Computed values

ZnLi2GeS4 (I-42m, No. 121) by rev-vdW-DF2 => atomic volume 19.9 A^3/atom [measured: ZnLi2GeS4 (Pc): volume 19.84 Å³/atom (296 K, diffraction)]
HfLi2Sr2Se5 (C2/m, No. 12), biaxial ε_∥ = -1.5%, (001) plane by HSE => atomic volume 24.1 A^3/atom
Au2RhY (P4/mmm, No. 123) by r²SCAN => near-Fermi-level density of states (DOS, window half-width ≈ 0.2 eV) 0.144 states/eV per atom
Nb (Im-3m, No. 229), biaxial ε_∥ = +2%, (001) plane by SevenNet-0 (machine-learned potential) => E_strained − E_unstrained 5.733 meV/atom, ⟨σ_∥⟩ (tension positive) 2.418 GPa
SiSe2 (P-3m1, No. 164), constrained to the SiS2 lattice by rVV10 (remark: without LO-TO splitting) => highest Γ-point phonon frequency 480 cm⁻¹ [measured: unstrained SiSe2 (bulk chain structure of edge-sharing tetrahedra, Ibam): highest zone-centre phonon 515 cm⁻¹ (Raman)]
CsNaMgO2 (C2/c) by r2SCAN+D3(BJ)-ATM => atomic volume 16.5 A^3/atom
BaRh2Si (R-3m) by r²SCAN => resistivity–mean free path product in the basal plane 17.34 10⁻¹⁶ Ω m², c-axis resistivity–mean free path product 30.72 10⁻¹⁶ Ω m²
Al5P3AsSb (R3m, No. 160) by r²SCAN (remark: without LO-TO splitting) => highest Γ-point phonon frequency 459 cm⁻¹